First-principles data

When Ca2Mg3Pd (R-3m) is calculated with MS-B86bl, the DOS within ~0.4 eV of E_F is 0.595 states/eV per atom.
When the (110) surface plane of Ta4WCr (P4/mmm) (4.5 Å thick film) is calculated with DFT-r2SCAN, the surface formation energy is 2.8 J m⁻².
We ran r²SCAN+SOC on the (110) surface plane of Nb2Mo3 (P4/mmm) (9.0 Å thick film) and found that its DOS within ~0.2 eV of E_F is 0.716 states/eV per atom.
We ran DFT-HSE06 on a (110)-oriented film of Ti3Te4 (about 7 Å thick, with sulfur in place of the outermost tellurium) (remark: doubtful) and found that its electron affinity is 4.3 eV.
We ran vdW-DF on BaV2F12 (P1) (remark: doubtful) and found that its direction-averaged hole mass m_h (harmonic mean) is 8.176 m_e.
We ran r²SCAN+SOC on a neutral Ir vacancy (site 1 of 3) in Ca2Ir5B4 (Fmmm) (44-atom cell) and found that its DOS within ~0.4 eV of E_F is 0.217 states/eV per atom.
We ran SevenNet-l3i5 (machine-learned potential) on the (110) surface plane of VCr2Mn (F-43m) (10.0 Å thick film) and found that its surface formation energy is 3.1 J m⁻².
We ran B3LYP on a neutral Ge-on-Si antisite defect (Ge_{Si}) in ordered Ge0.8Si0.2 (I41/amd) (50-atom simulation cell) and found that its calculated widest DOS gap near the Fermi level E_F is 1.571 eV and its calculated highest occupied to lowest unoccupied eigenvalue gap is 1.571 eV. Experiment gives undoped Ge0.8Si0.2 (diamond, random alloy, Fd-3m) a band gap of 0.85 eV (300 K).
We ran DFT-PBEsol on TaMoSi2C4 (P3m1) and found that its volume per atom is 12 Å³/atom.
We ran DFT-PBEsol on Se substituting for As (next to 1 Ca, 3 Y and 2 Zr) in CaY2ZrAs4 (P2/m) (1 in 16) and found that its energy of substitution is -1.1 eV.
When CsLiTeCl6 (P312) is calculated with r²SCAN+D3(BJ)-ATM+SOC, the conduction-band effective mass is 2.41 m_e.
When BaScAs (P4/nmm) is calculated with DFT-HSE06, the calculated band gap is 0.0 eV.
We ran r²SCAN+D3(BJ)-ATM on a neutral Ga interstitial in Y8GaAl2 (P-1) (33-atom cell) and found that its DOS within ~0.4 eV of E_F is 0.892 states/eV per atom.
We ran HSE12s on the (0001) surface plane of Ag3Zn3In (P63/m) (4.6 Å thick film) (remark: doubtful) and found that its DOS within ~0.2 eV of E_F is 0.480 states/eV per atom.
When Ag incorporated on the Pt sublattice (Ag_{Pt}) (4-fold site) in Sr2IrPt3Al4 (C222) (1 out of 9) is calculated with DFT-r2SCAN, the energy of substitution is 2.2 eV.
When CuAgAs2O4 (P1) is calculated with MACE-MPA-0 (machine-learned potential), the volume per atom is 17 Å³/atom.
We ran PET-MAD-S 1.6 (machine-learned potential) on a neutral C-on-N antisite defect (C_{N}) in Y6C2N (C2/m) (36-site supercell, all Δμ = 0 relative to the elemental phases) and found that its ΔE_f is 2.6 eV.
When a neutral In-on-Ca antisite (14-fold site) in Ca5InGa2 (Fmmm) (32-atom cell, from the pure elements) is calculated with BEEF-vdW (remark: doubtful: it includes the strain energy of another functional's geometry), the ΔE_f is -0.2 eV.
When Al incorporated on the Zn sublattice (Al_{Zn}) in ordered Mg0.5Zn0.5Se (Pmn21) (12.5% Al doping) is calculated with DFT-HSE06, the calculated widest DOS gap near the Fermi level E_F is 2.796 eV and the calculated highest occupied to lowest unoccupied eigenvalue gap is 0.000 eV.
We ran DFT-PBEsol on a neutral missing Ni atom (v_{Ni}) in Sc4PdNi2Ag (R-3m) (32-site supercell, all Δμ = 0 relative to the elemental phases) and found that its ΔE_f is 1.4 eV.
We ran BEEF-vdW on the (111) surface plane of vacancy-ordered double perovskite Rb2ZrCl6 (11.7 Å thick film) and found that its E_vac − E_VBM is 7.3 eV.
We ran PET-MAD-S 1.6 (machine-learned potential) on a neutral Pt-on-Zr antisite defect (Pt_{Zr}) in Zr4PtSi (P4/mcc) (24-site supercell, all Δμ = 0 relative to the elemental phases) and found that its ΔE_f is -0.4 eV.
When BiAs3S6 (P21/m) is calculated with r²SCAN+D3(BJ), the conduction-band effective mass is 0.45 m_e.
When the (100) surface plane of SrMgZn2F8 (Cmmm) (10.1 Å thick film) is calculated with DFT-PBEsol, the electron affinity is 4.6 eV.